First-principles data

crystal; space group; case; functional; remark; highest Γ-point phonon frequency [1/cm]; experimental value
cubic pyrochlore calcium pyrotantalate; -; -; r2SCAN meta-GGA; without LO-TO splitting; 911; -
AuAgCl₆; No. 148; -; DFT-LDA; without LO-TO splitting; 304; -
MgAg₂Cu; No. 139; -1.2% biaxial strain in the (110) plane; r2SCAN meta-GGA; without LO-TO splitting; 268; -
HfAuAl; No. 216; -; DFT-LDA; without LO-TO splitting; 265; -
χ-WCo₃; -; -3% uniaxial strain along [0001], other dimensions held; r2SCAN meta-GGA; without LO-TO splitting; 331; -
Ir2CdAl; P4/mmm; -; r2SCAN meta-GGA; without LO-TO splitting; 351; -
CuSO₄ (copper(II) sulfate); No. 82; -; DFT (PBEsol); "doubtful: the cells may be in different spin or electronic states, so their differences needn't come from the stated change; without LO-TO splitting"; 1029; CuSO4 (Pnma): highest zone-centre phonon = 1195 cm⁻¹ (powder, Raman)
LaYAuGe; Amm2; -; HSE06 hybrid DFT; without LO-TO splitting; 166; -